CdI2-type iron dibromide, +2% axial strain in the [11-20] direction by DFT-LDA -> near-Fermi-level density of states (DOS, window half-width ≈ 0.2 eV) 1.061 states/eV per atom, average electron speed at the Fermi level 1.039 10⁵ m/s, spin polarisation in the vicinity of the Fermi level -100 %, maximum local spin moment 3.341 μB, energy difference ΔE with respect to the unstrained lattice 1.985 meV per atom, uniaxial tensile stress (negative in compression) 1.319 GPa; vs experiment: unstrained FeBr2 (P-3m1): ordered moment 3.9 μB (for Fe)
hcp palladium (space group P63/mmc) by WC -> near-Fermi-level density of states (DOS, window half-width ≈ 0.2 eV) 2.455 states/eV per atom, average electron speed at the Fermi level 2.369 10⁵ m/s
VSnS4 (space group P2/m), +3% biaxial strain in the (100) plane by DFT-LDA -> near-Fermi-level density of states (DOS, window half-width ≈ 0.2 eV) 0.522 states/eV per atom, spin polarisation in the vicinity of the Fermi level 46.13 %, maximum local spin moment 0.898 μB
rock-salt lanthanum monoselenide (space group Fm-3m) by DFT (PBE) -> near-Fermi-level density of states (DOS, window half-width ≈ 0.2 eV) 0.686 states/eV per atom, average electron speed at the Fermi level 5.970 10⁵ m/s, modulus of rigidity (Hill average) 32.52 GPa, polycrystalline Young's modulus (Hill) 84.23 GPa, elastic constant C11 168.2 GPa, elastic constant C12 18.70 GPa
CoMn2Pt (space group P4/mmm), at the lattice parameters of Mn2CoNi by WC -> near-Fermi-level density of states (DOS, window half-width ≈ 0.2 eV) 0.710 states/eV per atom, average electron speed at the Fermi level 3.236 10⁵ m/s, spin polarisation in the vicinity of the Fermi level 37.97 %, maximum local spin moment 3.188 μB
AsBiHg5P2Zn (space group Amm2) by RPBE (remark: doubtful) -> near-Fermi-level density of states (DOS, window half-width ≈ 0.2 eV) 0.161 states/eV per atom
Co3RuSi4 (space group R3), +3.6% [1-100]/[0001] shear strain by DFT (PBEsol) -> near-Fermi-level density of states (DOS, window half-width ≈ 0.2 eV) 0.601 states/eV per atom, spin polarisation in the vicinity of the Fermi level -34.40 %, maximum local spin moment 0.246 μB, energy difference ΔE with respect to the unstrained lattice 5.020 meV per atom, shear stress 3.994 GPa
AlMo6Pt (space group Pm-3), -1.5% axial strain in the [110] direction by DFT (PBE) -> near-Fermi-level density of states (DOS, window half-width ≈ 0.2 eV) 0.534 states/eV per atom
IrLi (space group P-6m2), +4.5% [0001]/[11-20] shear strain by DFT (PBEsol) -> near-Fermi-level density of states (DOS, window half-width ≈ 0.2 eV) 0.636 states/eV per atom, energy difference ΔE with respect to the unstrained lattice 2.262 meV per atom, shear stress 1.204 GPa
As3Cd4Rb (space group R-3m), (0001) biaxial strain, ε = -1% by DFT-LDA (remark: doubtful) -> near-Fermi-level density of states (DOS, window half-width ≈ 0.2 eV) 0.037 states/eV per atom
cubic perovskite CaNbO3 (space group Pm-3m) by r2SCAN meta-GGA -> near-Fermi-level density of states (DOS, window half-width ≈ 0.2 eV) 0.239 states/eV per atom, modulus of rigidity (Hill average) 70.05 GPa, polycrystalline Young's modulus (Hill) 187.5 GPa, elastic constant C11 386.1 GPa, elastic constant C12 97.33 GPa, elastic constant C44 41.17 GPa
N3Nb2Zr (space group I4/mmm) by revTPSS -> near-Fermi-level density of states (DOS, window half-width ≈ 0.2 eV) 0.432 states/eV per atom